crystal	space group	case	method	volume [A^3/atom]	measured
TiMoCo	Imm2, no. 44	-	PBEsol	13.6	-
Sr2CrTaO6	Fm-3m	no spin	PBEsol	11.9	-
CaLaFe4Ge4	P4/mmm, no. 123	-	SevenNet-0 (machine-learned potential)	17.5	-
C14H16Cl2N2O6	P-1, no. 2	+2.4% biaxial strain in the (100) plane	r2SCAN+D3(BJ)	9.7	unstrained C14H16Cl2N2O6 (P-1): volume = 9.91 Å³/atom (180 K, diffraction)
MgAu2Al	Fm-3m, no. 225	-	HSE06	16.8	-
Cd5ZnS4Te2	P3m1, no. 156	-	HSE06	27.6	-
MgGeO3	P21/m, no. 11	+1.5% uniaxial strain along [010]	r2SCAN+D3(BJ)	12.0	unstrained MgGeO3 (C2/c): volume = 10.88 Å³/atom (293 K, diffraction)
Al4ZrGeS10	Amm2, no. 38	-1% biaxial strain in the (100) plane	r2SCAN	20.4	-
Lu3HfZn2Al6	R3m, no. 160	-	r2SCAN	18.2	-
Mg2NiO4	Imma, no. 74	-	r2SCAN	10.0	-
Zn4Sn4PNAs6	P1	-	SevenNet-0+D3(BJ) (machine-learned potential)	23.1	-
In4NAs3	P3m1, no. 156	+2% uniaxial strain along [0001]	r2SCAN+rVV10	24.9	-
MoCo3Si5	I-4m2	-	GFN1-xTB (tight binding)	14.4	-
Ag6PO5Br	F-43m	-	SG4	16.0	-
SrCa2Cu9	R-3m, no. 166	-1% biaxial strain in the (0001) plane	r2SCAN	16.2	-
double perovskite Sr2CoNbO6	Fm-3m, no. 225	-	r2SCAN	11.7	-
rocksalt HgTe	Fm-3m, no. 225	at 3 GPa	PBEsol	25.9	HgTe (F-43m) at ambient pressure: volume = 33.85 Å³/atom (diffraction)
Be2Sn2P3Bi	C2, no. 5	-	PBEsol	21.8	-
Cs2SnCl2At2	I4/mmm	-	HSE06	45.1	-
IrSn2	Fm-3m, no. 225	-	rSCAN	21.5	volume = 21.22 Å³/atom (diffraction)
Nb4Mn4Ni4GaSi3	P-43m, no. 215	-	MACE-MPA-0 (machine-learned potential)	13.0	-
Al6PSb5	Pmmm, no. 47	-	BEEF-vdW	21.5	-
C4H8N10O8	P-1, no. 2	at 1.5 GPa	rVV10	9.0	C4H8N10O8 (P-1) at ambient pressure: volume = 9.79 Å³/atom (296 K, diffraction)
CH7P7O4	Pc	-	r2SCAN+D3(BJ)	14.4	-